First-principles data

B1 LaN by r²SCAN => calculated electronic band gap 0.21 eV
beta-Ga2O3 (C2/m, monoclinic) by HSE06 => volume per atom 10.5 Å^3/atom [experiment: volume = 10.44 Å³/atom (273 K, diffraction)]
wurtzite BeO (P63mc, hexagonal) by r²SCAN => crystal cohesive energy 6.28 eV/atom [experiment: cohesive energy = 6.12 eV per atom (heats of formation)]
monoclinic NiP2 (C2/c) by GGA-PBE => enthalpy of formation -0.39 eV/atom [experiment: formation enthalpy = -129 kJ/mol (powder, thermochemical tables)]
triclinic TlSbS2 by SCAN => volume per atom 27.6 Å^3/atom [experiment: volume = 26.66 Å³/atom (diffraction)]
cubic perovskite BaTiO3 by LAK => unit-cell parameter a 4.029 Å [experiment: a = 4.018 Å (cubic perovskite, above 120 C)]
rhombohedral Bi2Se3 (R-3m) by rVV10 => bulk modulus B 38 GPa [experiment: bulk modulus = 32.9 GPa (powder, equation-of-state fit)]
NaNO2 (Imm2, orthorhombic) by PBE0 => ω_max(Γ) with LO-TO splitting 1476 cm⁻¹
BiCuOSe (P4/nmm, tetragonal) by revTPSS => unit-cell parameter a 3.915 Å, unit cell dimension c 8.857 Å [experiment: a = 3.921, c = 8.913 Å (298 K)]
NaBa2Cu3S5 (C2/m, monoclinic), r²SCAN-relaxed geometry by HSE06 with spin-orbit coupling => calculated direct band gap 2.05 eV
B1 KI, after r2SCAN+rVV10 structural relaxation by HSE06 (remark: on the structure from r²SCAN+rVV10, of the electrons alone, at long wavelengths) => n 1.66, refractive index anisotropy (Δn) 0.000 [experiment: refractive index = 1.62 (at 10600 nm)]
pyrophanite (MnTiO3) (R-3, rhombohedral) by r²SCAN => enthalpy of formation -2.83 eV/atom [experiment: formation enthalpy = -1358.6 kJ/mol (pyrophanite, 298.15 K)]
Eu3Sb4S9 (Pnma, orthorhombic) by revPBE+D3 => net magnetic moment μ 1.29 μB per atom
BaGa4Se7 (Pc, monoclinic), after r2SCAN+rVV10 structural relaxation by CAM-B3LYP => calculated electronic band gap 5.14 eV [experiment: band gap = 2.64 eV]
Fe2B2O5 (P-1, triclinic) by PBE+U (remark: in its own antiferromagnetic order) => net magnetic moment μ 0.00 μB per atom
CeRhAs (Pnma) by r2SCANh => volume per atom 21.1 Å^3/atom [experiment: volume = 19.92 Å³/atom (diffraction)]
β-NaFeO2 by r2SCAN+rVV10 => calculated electronic band gap 2.64 eV
hexagonal La2O2S by r²SCAN => unit-cell parameter a 4.068 Å, unit cell dimension c 6.973 Å [experiment: a = 4.045 Å (hexagonal)]
CeIr2 (Fd-3m) by rVV10 => unit-cell parameter a 7.712 Å [experiment: a = 7.571 Å (C15 Cu2Mg type)]
magnesite (MgCO3) (R-3c, rhombohedral) by PBE0 => calculated direct band gap 8.55 eV
rubidium-intercalated graphite (RbC8) by optB88-vdW => v_L 8.79 km/s, transverse acoustic velocity 5.28 km/s, Debye temp. 341 K [experiment: Debye temperature = 361.9 K (calorimetric, low-temperature calorimetry)]
DyCuGe (P63mc, hexagonal) by revTPSS => v_L 4.56 km/s, transverse acoustic velocity 2.70 km/s, Debye temp. 335 K
BaSO4 (Pnma, orthorhombic) by PBE+D3 => calculated direct band gap 6.25 eV
SrO2 (I4/mmm, tetragonal) by r²SCAN => volume per atom 13.9 Å^3/atom [experiment: volume = 13.76 Å³/atom (diffraction)]